monoclinic Sr2Ca(BO3)2 (C2/m, monoclinic) was studied in DFT-r2SCAN, where its ΔEf equals -3.11 eV/atom.
Within r2SCAN+rVV10 shifted to the HSE06 gap, triclinic C10H5IO3 (P-1, triclinic) is found to have a direct absorption edge (α = 1 μm⁻¹) of 3.14 eV, a calculated absorption onset relative to the band gap of 0.04 eV, a direct absorption edge (α = 10 μm⁻¹) of 3.14 eV, an absorption coefficient at 589 nm from direct transitions of 0.00 per μm and an ideal solar cell efficiency η (thickness L = 0.5 μm, direct absorption) of 3.1 %.
monoclinic FePt3 (C2/m, monoclinic) was studied in DFT-r2SCAN, where its volume per atom equals 14.7 Å³/atom. In the lab, FePt3 (Pm-3m) shows a volume of 14.42 Å³/atom (diffraction).
Within DFT-r2SCAN, tetragonal La3Cu4Sb4O2 (I4/mmm, tetragonal) is found to have an average La Bader charge of 1.83 e, an average Cu Bader charge of -0.03 e, an average Sb Bader charge of -0.66 e and an average O Bader charge of -1.36 e.